Calculated properties

r2SCAN meta-GGA run on Ta3W5Ni4 [P4/mmm] finished: compression modulus = 268 GPa
DFT (PBE) run on titanite-type CaGe2O5 [C2/c] finished: calculated E_g^dir = 2.44 eV
r²SCAN+U run on NiCoMnF6 [P-31c] finished: calculated E_g^dir = 3.70 eV
DFT (PBE) run on spinel Y2MgSe4 finished: mean atomic volume = 28.5 A^3/atom
r²SCAN+D4 run on SBr2 [P31] finished: mass density = 3.29 g/cm^3, energy above the convex hull of competing phases = 132 meV per atom
r²SCAN+rVV10 run on Ba3InSe4Br [I4/mcm] finished: calculated bandgap energy = 2.67 eV
r2SCAN meta-GGA run on corundum-type V2O3 finished: mean atomic volume = 9.9 A^3/atom [measured: volume 9.91 Å³/atom (diffraction)]
r2SCAN meta-GGA run on MnGa [Pmma] finished: highest magnetic moment on any atom = 3.52 Bohr magnetons, volume magnetization μ_0M = 0.00 T, magnitude of the spin polarization at the Fermi level = 0.0 %, energy change from FM to the most stable non-FM ordering = -60 meV per magnetic atom [measured: MnGa (L1_0, P4/mmm): saturation magnetisation 0.78 T]
r²SCAN+rVV10 run on CsHgBr3 [P63/mmc] finished: enthalpy of formation = -1.17 eV/atom
r2SCAN meta-GGA run on YBS3 [P21/c] finished: magnetic moment = 0.00 μB per atom
r2SCAN meta-GGA run on MnPS4 [I-4] finished: mean atomic volume = 22.9 A^3/atom
HSE06 hybrid DFT run on Pb2CdO2Cl2 [C2/m] finished: mean atomic volume = 22.9 A^3/atom
r²SCAN+D4 run on SiPH6I [Cmc21] finished: magnetic moment = 0.00 μB per atom
r²SCAN+rVV10 run on YNi2Si2 [I4/mmm] finished: magnetic moment = 0.00 μB per atom
r2SCAN meta-GGA run on CoMnFe2O6 [R3] (remark: the magnetic order is undecided) finished: highest magnetic moment on any atom = 3.69 Bohr magnetons, volume magnetization μ_0M = 0.00 T, magnitude of the spin polarization at the Fermi level = 100 %, energy change from FM to the most stable non-FM ordering = -144.5 meV per magnetic atom
r²SCANh run on K2NiF4-type Ba2ZrS4 finished: calculated bandgap energy = 1.45 eV